First-principles data

| crystal | space group | case | theory | remark | maximum zone-center phonon frequency (no LO-TO splitting) [cm-1] | observed |
|---|---|---|---|---|---|---|
| antifluorite disodium sulfide | Fm3̄m | under an applied pressure of 4 GPa | GGA-PBEsol | without LO-TO splitting | 255 | - |
| NbTiN2 | P-6m2 | - | r²SCAN | without LO-TO splitting | 678 | - |
| elpasolite Cs₂NaYBr₆ | - | - | GGA-PBEsol | without LO-TO splitting | 201 | - |
| MoTiN₂ | P6̄m2 | - | MACE-MPA-0 (machine-learned potential) | without LO-TO splitting | 470 | - |
| Ta₂RuAl | I4/mmm | - | GGA-PBEsol | without LO-TO splitting | 340 | - |
| lead difluoride | Fm3̄m | under an applied pressure of 20 GPa | GGA-PBEsol | without LO-TO splitting | 332 | PbF2 (Fm-3m) at ambient pressure: highest zone-centre phonon = 257 cm⁻¹ (300 K, Raman scattering) |
| TiAgAl₂ | P6̄m2 | - | PET-MAD-S 1.6 (machine-learned potential) | without LO-TO splitting | 331 | - |
| rock salt calcia | Fm3̄m | under an applied pressure of 15 GPa | GGA-PBEsol | without LO-TO splitting | 349 | CaO (Fm-3m) at ambient pressure: highest zone-centre phonon = 295 cm⁻¹ (infrared dielectric response) |